Simulation summary

Formula	Space group	Method	Result	measured
LiCa2InGe2	Pnma	DFT-HSE06	computed direct gap Eg^dir 0.32 eV; computed band gap with SOC 0.29 eV; computed lowest direct energy gap with spin–orbit effects 0.29 eV	-
cubic PaCeBa2O6	#225	DFT-HSE06	computed direct gap Eg^dir 2.34 eV	-
monoclinic SrF4	#12	DFT-HSE06	computed direct gap Eg^dir 3.79 eV; computed band gap with SOC 3.75 eV	-
hexagonal WSe2	#187	DFT-HSE06	computed direct gap Eg^dir 1.96 eV; computed band gap with SOC 1.42 eV; computed lowest direct energy gap with spin–orbit effects 1.62 eV	WSe2 (P-6m2): optical gap 1.67 eV (film, 1 layer, photoluminescence); WSe2 (P63/mmc): smallest direct gap 1.69 eV (0 K, reflectance of the A exciton)